According to r²SCAN, Na₂Tl₃Br₅ (C2/m, monoclinic) has a mean atomic volume of 32.7 A^3/atom.
At the SevenNet-l3i5 (machine-learned potential) level, Ca₃Hf₂PbO₉ (P3̄m1, trigonal) shows a mean atomic volume of 14.4 A^3/atom.
According to HSE06, TbGeBi (Cmcm, orthorhombic) has a mean atomic volume of 25.6 A^3/atom.
At the Tersoff (force field) level, SiGe (P4̄m2, tetragonal) shows a mean atomic volume of 21.3 A^3/atom.
At the PBEsol level, CoAlSi (P2₁/m, monoclinic) shows a mean atomic volume of 13.3 A^3/atom.
According to r²SCAN, LiSi2P3 (Imm2) has a mean atomic volume of 19.0 A^3/atom.
According to HSE06, TaRh2 (Cmcm) (-3.6% biaxial strain in the (010) plane) has a mean atomic volume of 14.4 A^3/atom.
At the r2SCAN+D3(BJ) level, SiSe₂ (Ibam, orthorhombic) (remark: doubtful: it relaxed to a cell whose proportions differ from the given one's by over 8%) shows a mean atomic volume of 28.0 A^3/atom. When it is measured, the volume is 28.25 Å³/atom (diffraction).